Simulation summary

tetragonal Fe₃CoPtNi (P4mm, No. 99) / LDA (VWN) / net spin moment 1.74 μB/atom
monoclinic RbCoFeF₆ (C2/m, No. 12) / PBE+U / net spin moment 0.33 μB/atom
IrCo2Ni (P-6m2) / DFT-PBE / net spin moment 1.16 μB/atom
Fe2Co4InAl (R-3m), +3.6% biaxial strain in the (0001) plane / DFT-PBEsol / net spin moment 1.26 μB/atom
monoclinic Sr₂HfRuO₆ (C2/m, No. 12), +4.5% biaxial strain in the (001) plane, other dimensions held / DFT (r2SCAN) / net spin moment 0.20 μB/atom
orthorhombic KTiOSe (Pmm2, No. 25) / DFT-PBE / net spin moment 0.25 μB/atom
CrFeB2 (Pmc21) / DFT (r2SCAN) / net spin moment 0.95 μB/atom
hexagonal HfMn₆Ga₆ (P6/mmm, No. 191), on the lattice of HfMn6Sn6 / DFT-PBE / net spin moment 1.15 μB/atom
rhombohedral LaFeO₃ / WC / net spin moment 0.00 μB/atom; vs experiment: LaFeO3 (orthorhombic perovskite, Pnma): saturation moment per atom 0.0088 μB (single crystal, in a saturating field, weak ferromagnetic moment of canted antiferromagnet)
monoclinic Li₂VCrO₄ (C2/c, No. 15) / PBE+U / net spin moment 0.62 μB/atom
Y₂Ru₂O₇ pyrochlore / DFT (LDA) / net spin moment 0.05 μB/atom
rhombohedral Mn₃FeSi₄ (R3, No. 146), +1.5% shear strain between [1-100] and [11-20] / DFT-PBEsol / net spin moment 0.34 μB/atom
ZnMnSeTe (Pm) / hybrid DFT (HSE06) / net spin moment 0.00 μB/atom
CrOCl, free-standing 2D crystal / revPBE / net spin moment 1.00 μB/atom
cubic VFe₂Hf (Fm3̄m, No. 225) / DFT-PBE / net spin moment 0.24 μB/atom
rhombohedral ZnNiFe₄O₈ (R3m, No. 160) / hybrid DFT (HSE06) / net spin moment 1.57 μB/atom; vs experiment: Zn0.5Ni0.5Fe2O4 (alloy, spinel, Fd-3m): saturation moment per atom 0.714 μB (low temperature)
tetragonal Mn₄CoC₂P (I4/mcm, No. 140) / DFT-PBE / net spin moment 0.00 μB/atom
double perovskite Sr₂CuTeO₆, +1.6% biaxial strain in the (001) plane / DFT-PBEsol / net spin moment 0.10 μB/atom
tetragonal TiTa₃O₈ (P4/mmm, No. 123) / PBE+rVV10L+U / net spin moment 0.16 μB/atom
CrPS4, sheet, -1% biaxial strain in its plane / DFT-PBEsol / net spin moment 0.50 μB/atom
hexagonal CaTiCo₁₀ (P6/mmm, No. 191), -4.5% biaxial strain in the (0001) plane / DFT-PBEsol (remark: doubtful) / net spin moment 1.11 μB/atom
monoclinic Nb₃TiO₈ (C2/m, No. 12), -1.5% biaxial strain in the (001) plane / DFT-PBE (remark: doubtful) / net spin moment 0.02 μB/atom
tetragonal BaVBi₂ (I4/mmm, No. 139) / DFT-PBE / net spin moment 0.00 μB/atom
cattierite (CoS₂) / DFT-PBE / net spin moment 0.30 μB/atom; vs experiment: saturation moment per atom 0.28 μB (ground state)
rhombohedral Mn₆CoHgO₁₂ (R3̄, No. 148) / DFT (r2SCAN) / net spin moment 1.27 μB/atom
Li2VTe2 (P-4m2) / DFT-PBEsol / net spin moment 0.60 μB/atom
rhombohedral Cr₂O₃ (R3̄c, No. 167), +2% biaxial strain in the (10-10) plane / DFT-PBEsol / net spin moment 0.00 μB/atom
cubic MnCrAl₂ (Fm3̄m, No. 225) / DFT (LDA) / net spin moment 1.05 μB/atom
hexagonal TiReS₄ (P6̄m2, No. 187) / PBE+D3(BJ) / net spin moment 0.10 μB/atom
L10 NiFe (P4/mmm), +1% biaxial strain in the (001) plane, other dimensions held / DFT-PBE / net spin moment 1.64 μB/atom; vs experiment: unstrained Fe0.5Ni0.5 (alloy, Fm-3m): saturation moment per atom 1.65 μB (magnetisation)
Mn2SeTe (P-4m2), on the lattice of Cd2SeTe / DFT (r2SCAN) / net spin moment 2.50 μB/atom
monoclinic V₃Se₄ (C2/m, No. 12), +2% biaxial strain in the (001) plane, other dimensions held / DFT-PBEsol / net spin moment 0.29 μB/atom